DFT results

Sr3MoON3F in R3m; HSE; calculated least direct gap 3.27 eV
BaLaMgO2(BO3) in P4bm; HSE; calculated least direct gap 5.52 eV
LiCl in P63mc; HSE; calculated least direct gap 7.36 eV; vs measured: LiCl (Fm-3m): band gap 9.5 eV (approximate, exciton absorption not clearly separated, optical absorption)
BaMgGeO4 in I-4; HSE; calculated least direct gap 5.64 eV
KBa4Sb3O in I4/mcm; HSE; calculated least direct gap 1.70 eV
tetragonal perovskite SrHfO3; HSE; calculated least direct gap 5.78 eV; vs measured: SrHfO3 (Pnma): band gap 6.1 eV (film, spectroscopic ellipsometry)
Li3Sb in Fm-3m; HSE; calculated least direct gap 3.03 eV; vs measured: Li3Sb (Fm-3m): smallest direct gap 3.1 eV (film, optical)
CsCaBi in P4/nmm; HSE; calculated least direct gap 1.71 eV
Li2MgF4 in Imma; HSE; calculated least direct gap 9.89 eV
Ba2(BO3)I in P-42_1m; GGA-PBE; calculated least direct gap 3.17 eV
KBa2SbO in P4/mmm; HSE; calculated least direct gap 0.83 eV
BaLaO(BO3) in P-42_1m; HSE; calculated least direct gap 4.35 eV